Crystal & Space group & Case & Theory & Remark & Result & lab value \\
\hline
La$_3$N$_2$S & P$\bar{3}$m1 & (11$\bar{2}$0) facet, t$_{film}$ = 3.8 Å & vdW-DF3-opt1 & - & work function 2.66 eV & - \\
molybdenum hemicarbide (Mo$_2$C) & Pnnm & point defect Va$_\text{C}^{0}$, periodic cell with 24 atoms & DFT (r2SCAN) & - & average outward displacement of the defect's nearest neighbors -0.041 Å; maximum host-atom displacement 0.060 Å & - \\
Te$_2$As$_2$S & R$\bar{3}$m & isolated sheet, thickness of 2 layers & DFT (LDA) & doubtful & hole eff. mass (directional harmonic avg.) 0.251 m_e & - \\
Fe3Ni2 & Pmna & - & BEEF-vdW & - & DOS within ~0.2 eV of E$_F$ 0.852 states/eV per atom; spin polarization near E$_F$ -63.90 %; largest atomic spin magnetic moment 2.641 Bohr magnetons & Fe0.6Ni0.4 (alloy, Fm-3m): ordered moment = 2.44 μB (polycrystal, for Fe, 298 K, disordered, neutron scattering) \\
Al2PAs & Pca21 & neutral Al vacancy (next to 3 As and 1 P), 32-atom cell, from the pure elements & PET-OMat-S+D3(BJ) (machine-learned potential) & - & ΔE$_f$ 2.85 eV & - \\
NiPtSi & P4/nmm & point defect Ge$_\text{Si}$, 1-in-8 replacement & BEEF-vdW & - & DOS within ~0.4 eV of E$_F$ 0.210 states/eV per atom & - \\
gallium monosulfide (GaS) & C2/m & isolated sheet, thickness of 3 layers & r2SCAN+D3(BJ) & - & nearest-neighbor distance averaged over all atoms 2.331 Å; height difference Δz between the highest and lowest atoms 18.54 Å; average interlayer spacing 6.752 Å & - \\
Ta & Im-3m & (001) surface, 11.5 Å film & hybrid DFT (HSE06) & - & work function 3.83 eV & work function = 4.15 eV (single crystal, (001) face) \\
beta-B$_3$Si & - & point defect Cr$_\text{B}$ (site 2 of 4), 1-in-24 replacement & DFT-PBEsol & - & ΔE$_{sub}$ 4.09 eV & - \\
AlGa$_6$As$_7$ & R3 & point defect Va$_\text{Ga}^{0}$ (site 2 of 2), relative to the pure elements, supercell of 42 atoms & MACE-MPA-0 (machine-learned potential) & - & ΔE$_f$ 2.25 eV & - \\
Ag3Ga2 & R-3 & (0001) surface, 10.7 Å film & r2SCAN+SOC & - & DOS within ~0.2 eV of E$_F$ 0.275 states/eV per atom & - \\
NaAlSe2 & I4/mcm & (100) surface, 7.5 Å film & DFT-PBEsol & - & valence band maximum below the vacuum level 6.16 eV & - \\
Ru$_2$MoNb$_3$ & P4/mmm & point defect Nb$_\text{Ru}^{0}$, periodic cell with 24 atoms & rMS-RPBEl & - & DOS within ~0.4 eV of E$_F$ 0.614 states/eV per atom & - \\
Ga$_4$ZnGeN$_6$ & Cm & point defect Sn$_\text{Ga}$ (site 1 of 2), 1-in-12 replacement & DFT (LDA) & - & calculated largest spacing between adjacent energy levels near the Fermi level 1.062 eV; calculated energy gap between occupied and unoccupied states 0.000 eV & - \\
chromium tetraboride (CrB$_4$) & Pnnm & - & DFT-PBEsol & - & elastic Debye temperature θ$_D$ 1336 K & - \\
orthorhombic ruthenium diboride & - & - & hybrid DFT (HSE06) & - & DOS within ~0.4 eV of E$_F$ 0.138 states/eV per atom; modulus of rigidity (Hill average) 192.9 GPa; modulus of elasticity (Hill average) 480.3 GPa; Voigt-Reuss-Hill Poisson ratio ν$_{VRH}$ 0.245; polycrystalline longitudinal sound velocity 8.607 km s⁻¹; transverse acoustic velocity v$_T$ in polycrystalline form 5.005 km s⁻¹ & Young's modulus = 366 GPa (polycrystal, nanoindentation) \\